DFT results

compound  space group  system  functional  remark  result  observed
Sr2Mn2GeO7  P-421m  -  r²SCAN  -  net magnetic moment 0.7 μB/atom  -
RuCo2PtSi8  P2/m  -  revTPSS  doubtful: it includes the strain energy of another functional's geometry  formation energy -0.5 eV/atom  -
SnWS4  Imma  -  MACE-MPA-0 (machine-learned potential)  -  formation energy -0.4 eV/atom  -
Cu3CSe  Amm2  -1.6% strain applied along the [010] axis  GGA-PBE  -  volume 13 Å³/atom  -
TiTa2NbC4  P2/m  -  GGA-PBEsol  -  formation energy -0.8 eV/atom  -
Ca2HfTeO6  C2/m  -  GGA-PBE  -  mean distance from the Hf site to its 6 nearest neighbours 2.090 Å  -
Ba2NiTl2O6  Aea2  -  PBE+U  -  net magnetic moment 0.0 μB/atom  -
GaTe (gallium telluride)  -  two-dimensional structure  GGA-PBE  -  electron affinity 3.9 eV  -
ordered MgS0.8Se0.2  I4/mmm  -  LDA  doubtful  mean electron effective mass 0.32 m_e  -
MnFe5  P-3m1  -0.75% (0001) biaxial strain  GGA-PBEsol  -  lattice constant a 3.904 Å; lattice constant c 4.841 Å; density 8.684 g/cm³; mean distance to the nearest neighbour 2.393 Å; shortest distance from Mn to its first shell of neighbours 2.393 Å; longest distance from Mn to its first shell of neighbours 2.421 Å  -
WC-type vanadium nitride  -  -  GGA-PBE  doubtful: it includes the strain energy of another functional's geometry  energy relative to the rocksalt structure -190.4 meV/atom  -
ordered Si0.5Ge0.5O2  P21/c  +1.5% (001) biaxial strain  GGA-PBEsol  -  mean electron effective mass 0.34 m_e  -
ordered In0.8Al0.2P0.8As0.2  Imm2  -  SCAN  -  formation energy -0.4 eV/atom  -
half-Heusler IrMnSb  -  +0.75% (111) biaxial strain  GGA-PBE  -  net magnetic moment 1.1 μB/atom  unstrained IrMnSb (C1_b half-Heusler, F-43m): saturation moment per atom = 1.27 μB
α-tantalum hemicarbide  -  -  SevenNet-0 (machine-learned potential)  -  volume 14 Å³/atom  volume = 13.77 Å³/atom (293 K, diffraction)
TiSi2O6  C2  -  GGA-PBE  doubtful  mean electron effective mass 5.14 m_e  -
GaAl5P3Sb3  Cm  +2% strain applied along the [010] axis  LDA  -  volume 24 Å³/atom  -
KFe2F5  C2/c  -  PBE+U  -  largest spin moment on one atom 3.790 μB  -
NiCuAl2  P2/m  -  GGA-PBE  -  density of states within about 0.2 eV of the Fermi level 0.361 states/eV per atom; mean Fermi velocity 6.705 10⁵ m/s  -
ordered Sn0.5GeSi1.5N4  C2  -1% (001) biaxial strain  WC  -  mean electron effective mass 0.34 m_e  -
ordered In0.5Al0.5ScO3  R3  +1.5% (0001) biaxial strain  LDA  -  volume 11 Å³/atom  -
Hf2Au  I4/mmm  -0.75% strain applied along the [100] axis  PET-OMat-S (machine-learned potential)  -  volume 21 Å³/atom  unstrained Hf2Au (I4/mmm): volume = 20.19 Å³/atom (diffraction)
YPb2TaO6  Amm2  +4.5% strain applied along the [010] axis  GGA-PBE  -  lowest optical phonon at the zone centre (negative if imaginary) 38.47 cm⁻¹  -
Mg4HgO5  Immm  -  GGA-PBE  -  mean electron effective mass 0.33 m_e  -
ZnIn2Se4  I-4  +1.5% biaxial strain in the (001) plane  GGA-PBEsol  -  energy relative to the unstrained cell 1.790 meV/atom; mean in-plane stress, positive in tension 0.705 GPa  -
Pb2ZrSnO6  Fm-3m  at 5 GPa  GGA-PBEsol  -  lattice constant a 8.120 Å; density 8.937 g/cm³; mean distance to the nearest neighbour 2.191 Å; shortest distance from Sn to its first shell of neighbours 2.018 Å; longest distance from Sn to its first shell of neighbours 2.018 Å; change in volume -2.742 %  -
ordered SrClBr0.5I0.5  R3m  -  GGA-PBE  -  lattice constant a 4.827 Å; lattice constant c 31.80 Å; density 3.517 g/cm³; mean distance to the nearest neighbour 3.055 Å; shortest distance from Cl to its first shell of neighbours 2.938 Å; longest distance from Cl to its first shell of neighbours 2.943 Å  -
TiIrSi4  R-3m  -  LDA  doubtful: it includes the strain energy of another functional's geometry  formation energy -0.4 eV/atom  -
zinc-blende boron phosphide  F-43m  -  GGA-PBEsol  -  calculated band gap 1.2 eV  band gap = 2.0 eV (adamantine, 300 K)
rock-salt HfN  Fm-3m  -  LDA  -  density of states within about 0.2 eV of the Fermi level 0.301 states/eV per atom; mean Fermi velocity 11.00 10⁵ m/s  -
ordered Mg0.5Cd0.5Se  P3m1  P3m1 atomic arrangement with 12% mixed pairs  PET-OMat-S (machine-learned potential)  -  energy relative to the P63mc order -1.033 meV/atom  -
antiferroelectric lead zirconate  -  -  r²SCAN  -  lattice constant a 5.915 Å; lattice constant b 11.83 Å; lattice constant c 8.226 Å; density 7.997 g/cm³; mean distance to the nearest neighbour 2.156 Å; shortest distance from Pb to another atom 2.422 Å  a = 5.878, b = 11.784, c = 8.197 Å (powder, 10 K, neutron diffraction, on the paper's own axes), density = 8.3 g/cm³